DFT results

| formula | space group | case | method | remark | cell volume per atom [Å³ per atom] | observed |
|---|---|---|---|---|---|---|
| Rb3NiH6 | Fm-3m | - | AM05 | - | 16.4 | - |
| PtNb2S6 | C2/m | - | r2SCAN+D3(BJ) | - | 19.2 | - |
| In7GaSe5S3 | P3m1 | under 4.5 GPa | r2SCAN+D3(BJ) | - | 24.9 | - |
| TiPdPt6 | C2/m | - | PBEsol | - | 14.8 | - |
| CuAlF6 | P-3 | (0001)-plane biaxial strain: -1.6% | PBEsol | doubtful | 10.9 | - |
| BaSr2Mg3O6 | C2 | - | MACE-MPA-0 (machine-learned potential) | - | 16.4 | - |
| Y6ScInN8 | P2/m | (100)-plane biaxial strain: -1.5% | r²SCAN | - | 13.7 | - |
| Hf3Ge2SiN8 | R3m | - | SevenNet-0 (machine-learned potential) | - | 11.5 | - |
| AgCd2GaS2Se2 | Cm | - | r²SCAN | - | 25.1 | - |
| ZnY2SiN4 | I-42m | - | r²SCAN | - | 14.1 | - |
| Mo3Re5 | P4/mmm | - | LDA | - | 14.8 | - |
| CdAl7 | Fm-3m | - | HSE06 | - | 17.2 | - |
| potassium chloroaurate | P2_1/c | - | PET-OMAD-S+D3(BJ) (machine-learned potential) | - | 25.4 | volume 27.61 Å³/atom (diffraction) |
| BaPtIrSi2 | I-4m2 | - | MACE-MPA-0 (machine-learned potential) | doubtful: it relaxed to a cell whose proportions differ from the given one's by over 8% | 21.4 | - |
| Mg2CdZnTe4 | Cm | uniaxial [001] strain of -0.5% | MACE-MPA-0 (machine-learned potential) | - | 34.0 | - |
| Sr3RuFe2O9 | P4/mmm | - | r²SCAN | doubtful | 11.7 | - |
| Ag12CuIn3 | P4/mmm | uniaxial [110] strain of -2.4% | PBEsol | - | 17.0 | - |
| AgLiWO4 | I-4 | - | PBE0 | - | 16.3 | - |
| RbFeF6 | R-3 | - | PET-OMat-S (machine-learned potential) | - | 16.6 | - |
| Ru2NiGe2 | I4mm | - | MACE-MPA-0 (machine-learned potential) | - | 13.3 | - |
| RuAg7 | I4/mmm | - | MACE-MPA-0 (machine-learned potential) | - | 17.4 | - |
| Li2SiSe3 | Cmc2_1 | - | PET-OMAD-S (machine-learned potential) | - | 22.6 | - |
| Co5Al6 | Immm | uniaxial [100] strain of +0.8% | MEAM (force field) | - | 12.6 | - |
| KAlSeTe | P2_1 | - | r²SCAN | - | 32.3 | - |
| WFeB2 | Pnma | uniaxial [001] strain of -1% | PET-OMat-S (machine-learned potential) | - | 9.2 | - |
| Cr3W6Re2 | C2/m | - | r²SCAN | - | 14.6 | - |
| NbIrCo2 | Amm2 | - | r²SCAN | - | 12.9 | - |
| UFe2Ge2 | I4/mmm | - | BEEF-vdW | - | 16.0 | - |
| NbW4Mo5 | P4/mmm | uniaxial [001] strain of -1% | PBEsol | - | 15.6 | - |
| Pb4SSe2Te | C2/m | +1.5% biaxial strain in the (001) plane | GFN1-xTB (tight binding) | - | 26.3 | - |
| Sr2NiO2ClI | I4mm | - | r²SCAN | - | 20.7 | - |
| Ag4In | R-3m | - | r²SCAN | - | 18.6 | - |